First-principles data

CoFe2 in Cmmm by MACE-MPA-0 (machine-learned potential) → volume 11.7 A^3/atom
RbScNiN₂ in P-4m2 by DFT-r2SCAN → density of electronic states g(E) within roughly 0.2 eV on either side of the Fermi level 0.122 states/eV per atom
L21-TiNi₂Al by DFT-PBEsol → theoretical density 6.454 g/cm^3, mean NN distance 2.523 angstrom, cell parameter a 5.827 angstrom, average Ti-site bond length (8 nearest neighbors) 2.523 angstrom [measured: density = 6.38 g/cm³ (DO3), a = 5.87 Å]
MoN in P6₃/mmc, -3% [0001] uniaxial strain by DFT-PBE (remark: doubtful) → strain energy per atom 19.06 meV atom⁻¹
KScHf₂O₆ in Amm2, under 15 GPa pressure by rSCAN → calculated smallest valence-to-conduction band gap at the same k-point 4.334 eV
CaGaGeH in P3m1, (0001)-plane biaxial strain: -1% by DFT (LDA) (remark: without LO-TO splitting) → top zone-centre optical mode 1240 cm^-1
LiNbSO in Pm by DFT-PBEsol (remark: doubtful: it includes the strain energy of another functional's geometry) → ΔE vs. Pmm2 order 34.89 meV atom⁻¹
Pb₂SnSe₃ in P-3m1 by DFT-PBEsol → theoretical density 7.701 g/cm^3, mean NN distance 3.013 angstrom, cell parameter a 4.274 angstrom, lattice parameter c 10.49 angstrom, average Se-site bond length (6 nearest neighbors) 3.025 angstrom
AgH₄InO₄ in P2/m by PBE+D3(BJ) → theoretical density 4.742 g/cm^3, mean NN distance 1.240 angstrom, cell parameter a 4.568 angstrom, unit cell dimension b 3.455 angstrom, lattice parameter c 6.449 angstrom, conventional unit-cell parameter β 90.39 degrees
HfGeO4 in I-4m2 by WC (remark: without LO-TO splitting) → top zone-centre optical mode 739 cm^-1
ZrTiWSi₆ in P2 by DFT-PBEsol → volume 14.4 A^3/atom
zinc-blende CdTe in F-43m by B3LYP+D3(BJ) → calculated smallest valence-to-conduction band gap at the same k-point 1.888 eV [measured: band gap = 1.47 eV (direct)]
AgH₄AsO₄ in P2/m by PBE0@PBE → calculated VBM–CBM gap 3.13 eV
Pb3ZrTi2O9 in P4/mmm by PBE0 → calculated VBM–CBM gap 3.63 eV
MgZnAl₄O₈ in Cm, (001)-plane biaxial strain: +1.5% by rigid-ion Morse (force field) → strain energy per atom 2.572 meV atom⁻¹, average in-plane stress (σ_xx + σ_yy)/2 (tensile > 0) 2.871 GPa
RbK2Mn2F7 in I4/mmm, +1.5% biaxial strain in the (001) plane by MACE-MPA-0 (machine-learned potential) (remark: not the ground state) → strain energy per atom 1.981 meV atom⁻¹, average in-plane stress (σ_xx + σ_yy)/2 (tensile > 0) 1.203 GPa
Gd2RuMnO6 in Fm-3m by TPSS (remark: doubtful) → density of electronic states g(E) within roughly 0.2 eV on either side of the Fermi level 0.360 states/eV per atom, DOS spin polarization near E_F -59.15 %
simple cubic Sb, under 1.5 GPa pressure by rSCAN → density of electronic states g(E) within roughly 0.2 eV on either side of the Fermi level 0.466 states/eV per atom, average electron speed at the Fermi level 16.20 10⁵ m/s
wurtzite LiF in P6₃mc by DFT-PBE → volume 10.3 A^3/atom [measured: LiF (Fm-3m): volume = 8.17 Å³/atom (diffraction)]
Zr₂TiPtSi₄ in Pm, (100)-plane biaxial strain: +1% by DFT-PBE → density of electronic states g(E) within roughly 0.2 eV on either side of the Fermi level 0.496 states/eV per atom, strain energy per atom 1.773 meV atom⁻¹, average in-plane stress (σ_xx + σ_yy)/2 (tensile > 0) 1.563 GPa
SnVOF₅ in C2/m by PBE+U → cell parameter a 9.114 angstrom, unit cell dimension b 6.613 angstrom, lattice parameter c 8.140 angstrom, conventional unit-cell parameter β 115.7 degrees
Sr₂NbRuO₆ in C2/m by MACE-MPA-0 (machine-learned potential) → formation energy -2.52 eV atom⁻¹
spinel CoCr₂O₄ in Fd-3m by PET-OMat-S (machine-learned potential) → volume 10.9 A^3/atom [measured: volume = 10.34 Å³/atom (diffraction)]
InGa₃S₄ in P3m1 by r2SCAN+D4 → volume 22.8 A^3/atom
InAlNAs in P3m1 by DFT-PBE → theoretical density 4.939 g/cm^3, mean NN distance 2.118 angstrom, cell parameter a 3.805 angstrom, lattice parameter c 6.187 angstrom, mean first-shell distance ⟨R⟩ for the Al site 1.884 angstrom
RuGeO₄ in Cmmm by revPBE → density of electronic states g(E) within roughly 0.2 eV on either side of the Fermi level 0.534 states/eV per atom
hexagonal TaSi₂ by DFT-PBEsol → calculated VBM–CBM gap 0.00 eV [measured: band gap = 0 eV (a metal, no gap)]
SnSe, free-standing 2D crystal, +2% in-plane biaxial strain by revPBE → strain energy per atom 4.251 meV atom⁻¹, mean in-plane stress (σ_xx + σ_yy)/2 (negative in compression) 0.652 N/m
ZrVMn in Imma by DFT-PBE → volume 15.4 A^3/atom
Pb₂SnSeTe₂ in Cm, (100)-plane biaxial strain: -0.75% by MACE-MPA-0 (machine-learned potential) → volume 32.7 A^3/atom
Sn₂GeSiO₈ in Pmmm, (100)-plane biaxial strain: +2% by MACE-MPA-0 (machine-learned potential) → strain energy per atom 7.632 meV atom⁻¹, average in-plane stress (σ_xx + σ_yy)/2 (tensile > 0) 5.434 GPa
Cu2Sc3GaO8 in R-3m by DFT-PBE → volume 11.8 A^3/atom